{"formula": "CaGa2O4 (calcium gallium oxide)", "sg": "Pna2_1", "xc": "r2SCAN+rVV10", "unit-cell parameter a [Å]": 10.311, "unit cell dimension b [Å]": 7.665, "unit cell dimension c [Å]": 9.089, "expt.": "a = 10.189, b = 7.725, c = 9.032 Å (diffraction, on the paper's own axes)"}
{"formula": "Re4Si7 (rhenium silicide)", "sg": "Cm", "xc": "rVV10", "unit-cell parameter a [Å]": 23.425, "unit cell dimension b [Å]": 3.180, "unit cell dimension c [Å]": 8.391, "beta [°]": 92.79}